Calculated properties

r2SCAN meta-GGA gives LiMgCdIn [#31] a formation energy of -0.23 eV per atom.
HSE06+D3 gives SnGeI4 [#13] a volume of 36.4 Å³ per atom.
isotropic Eliashberg theory in PBEsol gives Mg2PtSi [#194] a superconducting temperature by isotropic Eliashberg theory of 0.0 K.
r²SCAN+rVV10 predicts that K2SiO3 [Cmcm] has a net magnetic moment of 0.00 μB per atom.
r2SCAN meta-GGA predicts that LiAgCrO4 [I-4] (no spin) has a formation energy of -1.63 eV per atom.
Boltzmann equation in PET-MAD, on a structure that the potential relaxed and DFT didn't gives K4PtS2 [R-3m] (temperature: 300) a share of the lattice thermal conductivity that is tunnelling between modes at 300 K by the Boltzmann equation in a learned potential of 8 %, a share of the heat-carrying phonons' scattering that is by four-phonon collisions at 300 K by the Boltzmann equation in a learned potential of 8 % and a free path beyond which half of the heat is carried at 300 K by the Boltzmann equation in a learned potential of 22.4 nm.
r2SCAN meta-GGA gives pyrite-type NiAs2 [#205] a volume of 15.8 Å³ per atom. Experimentally, it has a volume of 16.01 Å³/atom (diffraction).
r2SCAN meta-GGA gives NbGa3 [#139] a resistivity at 300 K of a square wire 8 nm wide in r2SCAN of 62.7 μΩ cm.
HSE06 hybrid DFT predicts that RbHS [P21/m] has a computed least direct gap of 4.19 eV, a density of 2.41 g/cm³ and an energy above competing phases of -146 meV/atom.
HSE06 hybrid DFT predicts that AgSbI4 [#10] has a computed band gap of 1.69 eV.
r²SCAN+rVV10 predicts that NaSrSb [#62] has a density of 4.08 g/cm³, an energy above competing phases of 7 meV/atom and a cohesive energy of 2.98 eV/atom.
r²SCAN with independent particles and HSE06's gap predicts that RbBr3 [R-3m] has an electronic permittivity by independent particles of 4.09, a spread of the onset of absorption between polarisations of 0.00 eV, a limiting solar efficiency of a film 500 nm thick of 1.8 % and an absorption coefficient at 589 nm of 0.00 per μm.
r²SCAN+rVV10 predicts that Rb2PdS2 [#71] has a volume of 25.9 Å³ per atom.
r²SCAN+rVV10 gives Mg2PdIn2 [#123] a density of 6.34 g/cm³, an energy above competing phases of 34 meV/atom, a cohesive energy of 3.03 eV/atom and a states at Fermi level of 0.29 per eV per atom.
rev-vdW-DF2 predicts that TlF [#141] has a formation energy of -1.77 eV per atom. As measured, TlF (rhomb, Pbcm) has a formation enthalpy of -325.5 kJ/mol (298 K).
r²SCAN+rVV10 gives K3NaAu2As2 [P21/m] a density of 5.25 g/cm³, an energy above competing phases of 15 meV/atom and a cohesive energy of 2.78 eV/atom.
r²SCAN+rVV10 predicts that Ir4PtBe7 [#123] has a density of 13.68 g/cm³, an energy above competing phases of 10 meV/atom, a cohesive energy of 5.93 eV/atom and a states at Fermi level of 0.27 per eV per atom.
HSE06 hybrid DFT gives Ca2ScSbO6 [#225] a computed band gap of 5.69 eV.
PBEsol, for the best-conducting or the mean polarisation gives LiCaCd2 [#225] (wavelength: 350, thickness: 10) an energy of the lowest plasmon for the best-conducting or the mean polarisation of 8.20 eV.
r2SCAN meta-GGA gives Zn3(BO3)2 [C2/c] a net magnetic moment of 0.00 μB per atom.
r2SCAN meta-GGA gives the (131) facet of La3Mg2Ag3Cd [#38] (alternate slab termination) a surface energy of 0.90 J/m².
r²SCAN+rVV10 with independent particles and HSE06's gap, at long wavelengths predicts that Y6PtI10 [P-1] has a long-wave birefringence by independent particles of 0.131.
r²SCAN+rVV10 gives Ac3Ge2S3 [#139] a density of 6.89 g/cm³, a cohesive energy of 5.38 eV/atom and a states at Fermi level of 0.454 per eV per atom.
r2SCAN meta-GGA predicts that ThTeO5 [#15] has a hole mass in the heaviest direction of 4.79 mₑ, a holes' distance to the next band at their edge of 0.35 eV, an electrons' least distance to the next band, among the states near their edge of 1.58 eV, a holes' least distance to the next band, among the states near their edge of 0.15 eV, a distance from the electrons' edge to the other spin's of 0.00 eV and a distance from the holes' edge to the other spin's of 0.00 eV.